- Y7LaO12 in C2/c: r²SCAN bulk modulus 145 GPa
- Be2ZnCdO4 in Pc, carriers: electrons: HSE06 (remark: or more) least vertical distance from the electrons' band to the next, near its edge, in HSE06 3 eV
- La4GeS2 in Cmcm: r²SCAN bulk modulus 63 GPa
- Pd2Na in Fd-3m, H in an interstitial position: r²SCAN binding energy of one added H atom 0.28 eV, volume that one added H atom takes up 5.8 Å³, change of the cell's net moment with one H atom added 0.00 μB
- Cu2Y4O9 in P-421c: r²SCAN+U net moment 0.00 μB/atom
- AlYBa2O5 in P21/m: an estimate of Ce³⁺'s light (r²SCAN+U ΔSCF and a learned potential's force constants, scaled to measurement) estimated energy of Ce³⁺'s 5d-4f emission 2.46 eV
- Mg6PdTe35O78 in P1: HSE06 calculated band gap with spin-orbit coupling 1.92 eV
- Ag2Te4O11 in P-1: r²SCANh net moment 0.00 μB/atom
- V5Si3 in I4/mcm, (100) surface: r²SCAN work function 3.56 eV
- EuPb2Bi in P4/mmm: r²SCAN+rVV10 largest atomic moment 6.88 μB, magnetisation 0.00 T, size of the spin polarisation at Fermi level 0.00 %, lead of parallel spins over the best other order -25 meV per magnetic atom
- CuY2KS4 in Cmcm: r²SCAN+rVV10 bulk modulus 61 GPa
- Nb3BiNa11KO16 in Cm: HSE06 calculated band gap 3.97 eV
- GaPd2Y in P63/mmc: PBEsol energy of formation -0.91 eV/atom
- NiSr6Ba23O30 in P1: PBE0 density 5.79 g/cm³, energy above competing phases 32 meV/atom
- CaGeN2 in I-42d: PBEsol calculated band gap 2.76 eV
- ZnRb2Br4 in P21/m: r²SCANh calculated band gap 5.04 eV
- AlCd4MgLi7Ge3O16 in P1: HSEsol volume 11.4 Å³/atom
- Pt4LaCa in F-43m: r²SCAN calculated band gap 0.00 eV
- K7SmIrTa7O24 in P1: an optimally tuned hybrid (PBE-based) tuned share of exact exchange at short range 17.1 %, spread of the Wannier function that it's tuned on 5.05 Å²
- Bi8GdGe7SbTe19 in Cm: r²SCAN+rVV10 bulk modulus 30 GPa
- NiCoB2 in P21/m, (210) slab: RPBE adsorption energy of N by RPBE -0.05 eV
- Ti2GeSi3 in Pmma: PBEsol volume 14.4 Å³/atom
- ZnGeB2O6 in R-3: r²SCAN volume 8.7 Å³/atom
- Hf3Y2N6 in C2/m: HSE06 calculated band gap 1.48 eV